compound & space group & case & functional & remark & result & experiment \\
\hline
InAl3 & Cmmm, no. 65 & - & HSE06 & - & electronic DOS in a window of about ±0.2 eV centered on the Fermi energy 0.367 states/eV per atom & - \\
CaZn2In & Fm-3m, no. 225 & - & PET-OMAD-S (machine-learned potential) & - & isotropic aggregate VP 3.698 km/s; polycrystalline shear wave velocity 1.973 km/s; Debye temperature from elastic constants 243.0 K & - \\
L12 TaIr3 & - & pressure: 4 GPa & PBEsol & without LO-TO splitting & highest Γ-point phonon frequency 184 cm⁻¹ & - \\
PbBi2S4 & R-3m, no. 166 & in the unit cell of CaBi2S4 & M05 & - & calculated lowest direct band-gap energy E_dir 2.150 eV & - \\
AlBP2 & P-4m2 & - & r2SCAN & - & lowest q = 0 optical phonon frequency ν_opt (minus sign if imaginary) 120.8 cm⁻¹ & - \\
TaTiZn4 & Pmmm, no. 47 & - & HSE06 & - & electronic DOS in a window of about ±0.2 eV centered on the Fermi energy 0.345 states/eV per atom & - \\
BaZrO3 & I4/mcm, no. 140 & - & HLE17 & - & calculated lowest direct band-gap energy E_dir 3.619 eV & BaZrO3 (cubic perovskite, Pm-3m): smallest direct gap = 4.89 eV (UV-visible transmittance) \\
Pd3InCu2 & P-3m1, no. 164 & - & MS0 & - & electronic DOS in a window of about ±0.2 eV centered on the Fermi energy 0.559 states/eV per atom & - \\
Rh7Al & Fm-3m & - & HSE06 & - & electronic DOS in a window of about ±0.2 eV centered on the Fermi energy 0.809 states/eV per atom & - \\
Ru2CuAl & Pmmm & - & HSE06 & - & mean atomic volume 13 Å³ per atom & - \\
Fe2Pd & Cmmm & - & WC & - & electronic DOS in a window of about ±0.2 eV centered on the Fermi energy 0.977 states/eV per atom; spin polarization P close to the Fermi level -72.60 %; largest local spin magnetic moment μ_spin 2.782 μ_B & - \\
Mg3BN3 & P6_3/m, no. 176 & - & LDA & - & static dielectric constant κ 12 & - \\
MgAg2ZrSe4 & I-42m, no. 121 & - & LAK & doubtful: it includes the strain energy of another functional's geometry & formation enthalpy -0.9 eV atom⁻¹ & - \\
Na3TaSe3S & Cm & - & HSEsol & - & mean atomic volume 31 Å³ per atom & - \\
TaNiCu4 & F-43m, no. 216 & in the unit cell of TaPtCu4 & HSE06 & - & calculated energy gap 0.0 eV & - \\
K2SrPb2Se4 & C2/m, no. 12 & - & r2SCAN & without LO-TO splitting & highest Γ-point phonon frequency 179 cm⁻¹ & - \\
NbNi2Ga & Immm, no. 71 & - & PBEsol & - & mean atomic volume 13 Å³ per atom & - \\
Co2AlGe2 & P-3m1, no. 164 & - & r2SCAN & without LO-TO splitting & highest Γ-point phonon frequency 360 cm⁻¹ & - \\
TiSe2I2 & C2/m & - & LDA & doubtful: it includes the strain energy of another functional's geometry & formation enthalpy -0.9 eV atom⁻¹ & - \\
TaGe2 & I4/mcm, no. 140 & - & HSE06 & doubtful: it includes the strain energy of another functional's geometry & formation enthalpy 0.0 eV atom⁻¹ & - \\
omega-Ti & - & [1-100] axis strained uniaxially by +2.4% & HSE06 & without LO-TO splitting & highest Γ-point phonon frequency 249 cm⁻¹ & - \\
Ta2CrCo & Fm-3m, no. 225 & - & LDA & without LO-TO splitting & highest Γ-point phonon frequency 270 cm⁻¹ & - \\
HfPbGe2O8 & P2/m, no. 10 & in the unit cell of HfSnGe2O8 & AM05 & - & calculated lowest direct band-gap energy E_dir 0.939 eV & - \\
Cu2SnTe3 & Imm2, no. 44 & pressure: 4.5 GPa & HSE06 & - & mean atomic volume 27 Å³ per atom & - \\
Sr5TeS3Se & Cm, no. 8 & - & PBEsol & - & hole effective mass mh* harmonically averaged over directions 0.479 m_0; GH 29.85 GPa; E_VRH 73.74 GPa; highest Gamma-point phonon wavenumber of the calculated cell 221.7 cm⁻¹; mixing enthalpy with respect to C2/m Sr5S4Se and C2/m Sr5Te4Se 24.91 meV/atom; Poisson's ratio from the Hill-averaged bulk and shear moduli 0.235 & - \\
HfAlC2 & P4/mmm, no. 123 & [001] axis strained uniaxially by -1.2% & r2SCAN & - & electronic DOS in a window of about ±0.2 eV centered on the Fermi energy 0.580 states/eV per atom; average Fermi velocity 4.603 10⁵ m/s; strain energy Es 1.528 meV/atom; axial stress under uniaxial loading (tensile positive) -3.657 GPa & - \\
Mg3CdO4 & C2/m, no. 12 & - & PBEsol & - & electron effective mass m* 0.28 m_0 & - \\
Ti3NbN2 & Imm2, no. 44 & - & r2SCAN & - & mean atomic volume 13 Å³ per atom & - \\
Cs2MgI2Cl2 & I4/mmm, no. 139 & uniaxial [100] strain of -2.25%, laterally clamped & PBEsol & - & calculated energy gap 3.4 eV & - \\
K2RuO2F & P-3m1, no. 164 & - & r2SCAN & without LO-TO splitting & highest Γ-point phonon frequency 449 cm⁻¹ & - \\
ZrTiTa4Mo6 & C2/m, no. 12 & pressure: 2.5 GPa & PBEsol & - & lowest q = 0 optical phonon frequency ν_opt (minus sign if imaginary) 109.9 cm⁻¹ & - \\
B4Al2PSb5 & P3m1, no. 156 & - & PET-OMat-S (machine-learned potential) & without LO-TO splitting & highest Γ-point phonon frequency 640 cm⁻¹ & - \\